Simulation summary

Calculations on the (100) surface plane of W2MoSi6 (tungsten molybdenum silicide) (space group Fmmm, no. 69) (9.1 Å thick layer) with BLYP yield a vacuum work function of 3.92 eV.
With DFT (PBEsol), we obtain for the (010) surface of HfTiSi2 (space group P21/m) (3.7 Å film) a vacuum work function of 4.23 eV.
Calculations on the (10-10) surface plane of Hf2TiC3 (hafnium titanium carbide) (space group P-3m1, no. 164) (8.3 Å thick layer) with DFT-LDA yield a vacuum work function of 3.96 eV.
With optB88-vdW, we obtain for a sheet of La2PI2 (space group P-3m1) (3 layers) a vacuum work function of 4.55 eV.
With DFT (PBEsol), we obtain for the (100) surface plane of CaBGeP (space group P4/nmm, no. 129) (10.0 Å thick layer) a vacuum work function of 3.75 eV.
Calculations on the (001) surface plane of fcc Co (19.0 Å thick layer) with RPBE yield a vacuum work function of 4.44 eV. When Co (fcc, Fm-3m) is measured, the work function is 5 eV.
Calculations on the (001) surface plane of rutile VO2 (space group P42/mnm, no. 136) (5.6 Å thick layer) with DFT (PBEsol) yield a vacuum work function of 4.80 eV. Experimentally, VO2 (P21/c) has a work function of 4.81 eV.
With DFT (PBEsol), we obtain for the (110) surface of B2 ScAg (space group Pm-3m) (7.2 Å film) a vacuum work function of 3.61 eV.
With DFT (PBEsol), we obtain for the (001) surface plane of Pd-Sn compound PdSn4 (space group Ccce, no. 68) (9.6 Å thick layer) a vacuum work function of 4.44 eV.
With r2SCAN meta-GGA, we obtain for the (10-10) surface plane of Ta2NbN3 (tantalum niobium nitride) (space group P-62c, no. 190) (9.0 Å thick layer) a vacuum work function of 4.54 eV.
Calculations on the (0001) surface plane of D019 Ni3Sn (4.2 Å thick layer) with DFT-LDA yield a vacuum work function of 4.95 eV.
With DFT (PBE), we obtain for the (001) surface plane of rock-salt NbC (space group Fm-3m, no. 225) (8.9 Å thick layer) a vacuum work function of 3.50 eV. In experiments on NbC (Fm-3m), the work function is 4.02 eV (298 K).
Calculations on an isolated sheet of Hg2AsI (space group R3m, no. 160) (3 ML) with r2SCAN+D4 (remark: doubtful) yield a vacuum work function of 3.62 eV.
With DFT (PBEsol), we obtain for a slab model of the (110) surface of ScS (scandium sulfide) (approx. thickness 9 Å, La instead of the outermost Sc) a vacuum work function of 2.59 eV.
With DFT (PBE), we obtain for the (010) surface of Fe3CoNi2 (space group C2/m) (7.2 Å film) a vacuum work function of 4.60 eV.
With r2SCAN meta-GGA, we obtain for the (100) surface plane of WTaO4 (tungsten tantalum oxide) (space group P-421m, no. 113) (7.5 Å thick layer) a vacuum work function of 4.78 eV.
Calculations on the (110) surface plane of Pt-Ga compound PtGa4 (space group Ccce, no. 68) (5.0 Å thick layer) with DFT (PBEsol) yield a vacuum work function of 4.39 eV.
Calculations on the (10-10) surface plane of δ′-NbN (space group P63/mmc, no. 194) (10.3 Å thick layer) with r2SCAN+rVV10 yield a vacuum work function of 3.90 eV. Experimentally, NbN (phase not stated) has a work function of 3.92 eV.
Calculations on the (110) surface of TiNbGe4 (space group F222) (8.6 Å film) with r2SCAN meta-GGA yield a vacuum work function of 4.10 eV.
With DFT (PBEsol), we obtain for the (001) surface plane of Ta-W compound TaW6 (space group C2/m, no. 12) (21.1 Å thick layer) a vacuum work function of 4.15 eV.
Calculations on the (010) surface plane of ordered NbAs0.5P0.5 (space group Pc, no. 7) (4.8 Å thick layer) with DFT (PBE) yield a vacuum work function of 4.60 eV.
With r2SCAN meta-GGA, we obtain for the (001) surface plane of tetragonal WSi2 (space group I4/mmm, no. 139) (15.6 Å thick layer) a vacuum work function of 4.59 eV. Experiment gives WSi2 (I4/mmm) a work function of 4.62 eV.
With DFT (PBE), we obtain for the (111) surface plane of Cu-Pt compound Cu3Pt (space group Pm-3m, no. 221) (6.4 Å thick layer) (remark: doubtful: the k-mesh, or the interpolation on it, may be too coarse) a vacuum work function of 5.08 eV.
With DFT (PBEsol), we obtain for the (110) surface plane of Ru-Co-Ni compound Ru2CoNi (space group Pmmm, no. 47) (6.3 Å thick layer) a vacuum work function of 5.14 eV.
Calculations on the (001) surface of FeSi-type RuSi (space group P213) (7.0 Å film) with LAK yield a vacuum work function of 4.64 eV.
Calculations on the (100) surface plane of ordered PtGe0.5Si0.5 (space group Pmn21, no. 31) (3.6 Å thick layer) with DFT (PBE) yield a vacuum work function of 4.87 eV.
Calculations on the (100) surface plane of Mg2SnSiN4 (space group I-4, no. 82) (11.8 Å thick layer) with DFT (PBE) yield a vacuum work function of 5.33 eV.
Calculations on a slab model of the (0001) surface of Pb (approx. thickness 15 Å, Sb instead of the outermost Pb) with DFT (PBEsol) yield a vacuum work function of 4.56 eV.
With DFT-LDA, we obtain for the (001) surface of bcc Fe (space group Im-3m) (18.4 Å film) a vacuum work function of 3.82 eV. In the lab, it shows a work function of 4.68 eV (bcc, single crystal, (001) face).
Calculations on the (11-20) surface of TaC (space group P63mc) (3.4 Å film) with DFT (PBEsol) (remark: doubtful) yield a vacuum work function of 3.63 eV. In the lab, TaC (Fm-3m) shows a work function of 4.38 eV.
With WC, we obtain for the (100) surface plane of SrPd2As2 (strontium palladium arsenide) (space group P4/nmm, no. 129) (4.5 Å thick layer) a vacuum work function of 3.79 eV.
With DFT (PBEsol), we obtain for a slab model of the (11-20) surface of NiAs (nickel arsenide) (approx. thickness 7 Å, Co instead of the outermost Ni) a vacuum work function of 5.04 eV.